* SrCaHfZrO$_{6}$ (F$\bar{4}$3m, #216), at 6 GPa: r²SCAN+rVV10 (remark: doubtful) hole conductivity effective mass (directional harmonic mean) 1.233 mₑ
* lithium metathiogermanate (Li$_{2}$GeS$_{3}$) (Cc, #9), sheared by +3.38% between the [001] and [010] axes: SCAN (remark: doubtful) hole conductivity effective mass (directional harmonic mean) 0.846 mₑ
* Ga3AlO6 (Cm), -3.6% uniaxial strain along [010]: PBE+D3 (remark: doubtful) hole conductivity effective mass (directional harmonic mean) 3.717 mₑ
* tetragonal perovskite lead titanate, at 8 GPa: r2SCAN meta-GGA hole conductivity effective mass (directional harmonic mean) 0.459 mₑ
* SnSi$_{5}$C$_{6}$ (C2, #5), under biaxial strain of +1.6% in the (100) plane: GFN1-xTB (tight binding) hole conductivity effective mass (directional harmonic mean) 0.812 mₑ, strain energy 7.798 meV/atom, ⟨σ$_{∥}$⟩ (tension positive) 6.615 GPa
* HfZrSi$_{2}$O$_{8}$ (C222, #21): GGA-PBE (remark: doubtful) hole conductivity effective mass (directional harmonic mean) 5.091 mₑ
* ordered MoSe$_{0.5}$S$_{1.5}$, 2D sheet, uniaxial Δa/a$_{0}$ = -2.4%, with a the shortest lattice vector: GLLB-SC hole conductivity effective mass (directional harmonic mean) 0.610 mₑ
* Pb$_{3}$ZrHf$_{2}$O$_{9}$ (Cmmm, #65): r2SCAN meta-GGA (remark: doubtful) hole conductivity effective mass (directional harmonic mean) 0.534 mₑ
* Sb$_{2}$Si$_{2}$O$_{7}$ (Fd$\bar{3}$m, #227): r2SCAN meta-GGA (remark: doubtful) hole conductivity effective mass (directional harmonic mean) 1.951 mₑ
* BaCaTi$_{2}$O$_{6}$ (Imm2, #44), under biaxial strain of +2% in the (100) plane: GGA-PBEsol hole conductivity effective mass (directional harmonic mean) 1.380 mₑ, strain energy 7.928 meV/atom, ⟨σ$_{∥}$⟩ (tension positive) 5.234 GPa
* Tl$_{3}$AsS$_{3}$ (R3m, #160), under biaxial strain of -1% in the (11$\bar{2}$0) plane: rSCAN hole conductivity effective mass (directional harmonic mean) 0.396 mₑ
* Si2CGe (I-42d), +2% biaxial strain in the (001) plane: GFN1-xTB (tight binding) (remark: doubtful) hole conductivity effective mass (directional harmonic mean) 0.617 mₑ
* LuAP (LuAlO$_{3}$) (C2/m, #12): GGA-PBE (remark: doubtful) hole conductivity effective mass (directional harmonic mean) 1.206 mₑ
* Cs3Na2Br5 (I4/mmm): GGA-PBEsol (remark: doubtful) hole conductivity effective mass (directional harmonic mean) 1.652 mₑ
* Ga3Al2N5 (I-4m2): GGA-PBE hole conductivity effective mass (directional harmonic mean) 0.501 mₑ
* Mg2LaTe3F (P-6m2): GGA-PBEsol hole conductivity effective mass (directional harmonic mean) 0.423 mₑ, shear modulus (VRH average) 31.19 GPa, Young's modulus (Voigt–Reuss–Hill average) 79.83 GPa, elastic constant C$_{11}$ 109.0 GPa, elastic constant C$_{12}$ 48.16 GPa
* KYHf$_{2}$O$_{6}$ (P4/mmm, #123): GGA-PBE (remark: doubtful) hole conductivity effective mass (directional harmonic mean) 1.259 mₑ
* ordered AlP$_{0.6}$As$_{0.4}$ (I$\bar{4}$m2, #119): mBJ hole conductivity effective mass (directional harmonic mean) 0.406 mₑ
* 3R-molybdenum diselenide (R3m, #160), under biaxial strain of -0.75% in the (0001) plane: DFT-LDA hole conductivity effective mass (directional harmonic mean) 0.979 mₑ, strain energy 1.676 meV/atom, ⟨σ$_{∥}$⟩ (tension positive) -1.770 GPa; vs expt.: MoSe2 (P63/mmc): hole mass 0.6 m_e (monolayer, 80 K, micro-ARPES)
* zinc silicon nitride (ZnSiN$_{2}$) (R3m, #160): GGA-PBEsol hole conductivity effective mass (directional harmonic mean) 0.578 mₑ
* BaAl2SnO6 (R32): vdW-DF hole conductivity effective mass (directional harmonic mean) 1.109 mₑ
* InYAl$_{4}$N$_{6}$ (P3m1, #156): GGA-PBEsol hole conductivity effective mass (directional harmonic mean) 0.780 mₑ
* Mn$_{2}$P$_{2}$S$_{3}$Se$_{3}$ (Cm, #8): DFT-LDA (remark: doubtful) hole conductivity effective mass (directional harmonic mean) 0.849 mₑ
* Na$_{2}$H$_{3}$CO$_{4}$F (P2$_{1}$/m, #11), under biaxial strain of -1% in the (010) plane: PBE+D3(BJ) (remark: doubtful) hole conductivity effective mass (directional harmonic mean) 5.400 mₑ
* SrCa3Zn2N4 (Amm2), +1.5% biaxial strain in the (001) plane: r2SCAN meta-GGA hole conductivity effective mass (directional harmonic mean) 0.813 mₑ, strain energy 3.511 meV/atom, ⟨σ$_{∥}$⟩ (tension positive) 2.269 GPa
* AlFe$_{3}$O$_{6}$ (R3, #146): GGA-PBE hole conductivity effective mass (directional harmonic mean) 1.310 mₑ, maximum local spin moment 3.650 Bohr magnetons
* SiWO$_{5}$ (Pm, #6): GGA-PBEsol (remark: doubtful) hole conductivity effective mass (directional harmonic mean) 3.479 mₑ
* tungsten triselenide (WSe$_{3}$) (P4/ncc, #130), under biaxial strain of -1.5% in the (001) plane: GFN1-xTB (tight binding) (remark: doubtful: it relaxed to a cell whose proportions differ from the given one's by over 8%) hole conductivity effective mass (directional harmonic mean) 1.037 mₑ, strain energy 3.929 meV/atom, ⟨σ$_{∥}$⟩ (tension positive) -1.589 GPa
* Ge2S3Se, sheet, on the lattice of Sn2S3Se: GGA-PBEsol hole conductivity effective mass (directional harmonic mean) 0.507 mₑ
* ordered Hf$_{0.5}$Zr$_{0.5}$O$_{2}$ (C2/m, #12), under biaxial strain of -0.5% in the (010) plane: GGA-PBE hole conductivity effective mass (directional harmonic mean) 0.713 mₑ, strain energy 0.731 meV/atom, ⟨σ$_{∥}$⟩ (tension positive) -2.037 GPa
* Sc$_{5}$InN$_{6}$ (P2/m, #10): r2SCAN meta-GGA hole conductivity effective mass (directional harmonic mean) 0.478 mₑ, shear modulus (VRH average) 149.2 GPa, Young's modulus (Voigt–Reuss–Hill average) 361.4 GPa, Hill-averaged Poisson ratio 0.211, longitudinal acoustic velocity (polycrystalline average) 8.973 km s⁻¹
* ordered Mg$_{0.5}$Zn$_{0.5}$O (P3m1, #156), under biaxial strain of +1% in the (0001) plane: WC hole conductivity effective mass (directional harmonic mean) 0.801 mₑ